Calculated properties

Calculations on the (010) surface of Pb5HgTe6 in C2/m (13.5 Å film) with HISS yield an ionization energy of 5.06 eV.
With PBEsol, we obtain for Fe$_{5}$Al$_{4}$Si in No. 123 a net moment of 0.25 μB/atom.
With WC, we obtain for ordered Li$_{2}$SiTe$_{0.5}$Se$_{2}$S$_{0.5}$ in No. 8 a hole mass (harmonic mean over directions) of 1.222 m_e.
Calculations on a neutral rubidium vacancy (V_Rb) (5-fold site) in RbSO₂H in C2/m (40-atom supercell, referenced to the pure elements) with BEEF-vdW (remark: doubtful: it includes the strain energy of another functional's geometry) yield a defect formation energy of 3.89 eV.
Calculations on a neutral O vacancy (V$_{O}$) in Ba$_{3}$SbO$_{6}$ in No. 148 (supercell of 30 atoms) with v2-sregTM yield a density of states within about 0.4 eV of the Fermi level of 0.578 states/eV per atom.
Calculations on a neutral N vacancy in Hf6Al2N in Fm-3m (36-atom cell) with HSE12s yield a density of states within about 0.4 eV of the Fermi level of 0.632 states/eV per atom.
With r²SCAN+SOC, we obtain for a (100) slab of ZrNb$_{2}$VN$_{4}$ in No. 44 (slab thickness = 7.4 Å) a work function of 3.78 eV.
With HSE06, we obtain for a neutral C vacancy (Vac$_{C}$) (next to 6 V) in NbVC in No. 156 (supercell of 36 atoms) a density of states within about 0.4 eV of the Fermi level of 0.443 states/eV per atom.
With HSE06, we obtain for a Zn substitutional on Al (Zn$_{Al}$) (site 4 of 4) in GaAl$_{2}$As$_{3}$ in No. 6 (doped with 25% zinc) a computed widest gap near the Fermi level of 1.646 eV and a computed gap between filled and empty levels of 0.000 eV.
With HSE06, we obtain for a (110) slab of CaLa$_{5}$ in No. 123 (slab thickness = 7.7 Å) a computed band gap of 0.00 eV.
With optB88-vdW, we obtain for Na substituting for Ir in fcc Ir in Fm-3m (1 in 27) a density of states within about 0.4 eV of the Fermi level of 0.970 states/eV per atom.
Calculations on a neutral Al vacancy (V$_{Al}$) in MnFeAl$_{2}$ in No. 225 (32-atom host supercell, chemical potentials taken from the elemental phases) with PBEsol yield a defect formation energy of 2.43 eV.
Calculations on Ni substituting for Fe (site 5 of 5) in Mn2Fe5Co in R3m (5% Ni) with r²SCAN (remark: doubtful: the cells may be in different spin or electronic states, so their differences needn't come from the stated change) yield a lattice constant a of 2.620 Å, a lattice constant c of 50.40 Å, a mean distance from the doped site to its 12 nearest neighbours of 2.615 Å and a change in volume per atom of 24.25 %.
With MS1, we obtain for ordered Ba$_{0.5}$Sr$_{0.5}$ in No. 227 (remark: doubtful: it includes the strain energy of another functional's geometry) an energy of formation of 0.02 eV/atom.
Calculations on Ti5Ge3N in P63/mcm with HSE12s (remark: doubtful: the average over energy may be far from the value at the Fermi level itself, and can even change the other way) yield a density of states within about 0.4 eV of the Fermi level of 0.425 states/eV per atom.
With r²SCAN, we obtain for Na$_{2}$CdSiSe$_{4}$ in No. 82 a volume of 27.7 Å³/atom.
Calculations on Ru substituting for Ge in kesterite Cu2ZnGeS4 in I-4 (1 in 4) with r²SCAN yield a lattice constant a of 5.297 Å, a lattice constant c of 10.51 Å, a mean distance from the doped site to its 4 nearest neighbours of 2.247 Å and a change in volume per atom of -0.508 %.
With r²SCAN+rVV10, we obtain for a Pb substitutional on Ge (Pb$_{Ge}$) in Sc$_{4}$GeS$_{2}$ in No. 11 (1 in every 4 substituted) a density of states within about 0.4 eV of the Fermi level of 0.601 states/eV per atom.
With PET-OMAD-S (machine-learned potential), we obtain for RbNbCl$_{6}$ in No. 148 an elastic constant C44 of 5.66 GPa, a Poisson's ratio (Hill average) of 0.283, a longitudinal speed of sound in a polycrystal of 2.249 km/s, a transverse speed of sound in a polycrystal of 1.238 km/s and an elastic Debye temperature of 135.7 K.
Calculations on a Te substitutional on Se (Te$_{Se}$) in CdI2-type tin diselenide (1 in every 18 substituted) with r²SCAN (remark: doubtful: it includes the strain energy of another functional's geometry) yield a substitution energy of 0.55 eV.
Measurements on Sr2FeReO6 (I4/m) find a saturation moment per atom of 0.323 μB (polycrystal, 4 K, extraction magnetometry at 30 T). With r²SCAN, we obtain for double perovskite SFRO in No. 87 (remark: doubtful) a net moment of 0.30 μB/atom.
With r²SCAN, we obtain for Ga substituting for Si (site 1 of 3) in Ti3Mo2Si3C8 in P3m1 (16.7% Ga) a density of states within about 0.4 eV of the Fermi level of 0.322 states/eV per atom.
Calculations on chromium selenide bromide (CrSeBr) in No. 156 with r²SCAN+rVV10 yield an elastic constant C33 of 30.30 GPa, an elastic constant C44 of 7.93 GPa, a largest spin moment on one atom of 3.074 μB, an orbital moment of the most magnetic element of 0.005 μB and a Poisson's ratio (Hill average) of 0.251.
Calculations on a Sb substitutional on Te (Sb$_{Te}$) (site 3 of 4) in NbMo$_{2}$Se$_{2}$Te$_{4}$ in No. 156 (1 in every 16 substituted) with rVV10 (remark: doubtful: the cells may differ in a second way, such as a distortion that only some of them made, so their differences needn't come from the stated change) yield a density of states within about 0.4 eV of the Fermi level of 0.583 states/eV per atom.
Calculations on a (100) slab of Li$_{2}$SrAsH in No. 63 (slab thickness = 6.3 Å) with r²SCAN+SOC yield an ionization energy of 4.00 eV.
With PET-MAD-S 1.6 (machine-learned potential), we obtain for a (010) slab of IrPdSi$_{2}$ in No. 26 (slab thickness = 18.2 Å) a surface energy of 2.13 J/m2.
With r²SCAN0, we obtain for a Ge substitutional on Al (Ge$_{Al}$) (4-fold site) in dicalcium aluminate (Ca$_{2}$Al$_{2}$O$_{5}$) in No. 46 (1 in every 8 substituted) a computed gap between filled and empty levels of 2.936 eV, a net spin moment of the cell of 1 μB and a largest spin moment on one atom of 0.173 μB.
With r²SCAN, we obtain for a C substitutional on N (C$_{N}$) in H$_{4}$MnAs$_{3}$NS$_{6}$ in No. 146 (1 in every 4 substituted) a substitution energy of 1.92 eV.
Calculations on a (100) slab of Ti$_{2}$Pd$_{2}$Ag in No. 127 (slab thickness = 7.4 Å) with r²SCAN+D3(BJ)-ATM yield a density of states within about 0.2 eV of the Fermi level of 1.238 states/eV per atom.
Calculations on the (11-20) surface of Ti2GaC in R-3m (9.1 Å film) with r²SCAN+SOC yield a surface energy of 2.56 J/m2.
Calculations on the (110) surface of Mn2Fe3Pt2Ni3 in P4mm (5.5 Å film) with HSE06 (remark: not the ground state) yield a computed band gap of 0.00 eV.
With MACE-MPA-0 (machine-learned potential), we obtain for a neutral Ge vacancy (V$_{Ge}$) (next to 3 Ni and 6 Ta) in TaNiGe in No. 189 (27-atom host supercell, chemical potentials taken from the elemental phases) a defect formation energy of 2.26 eV.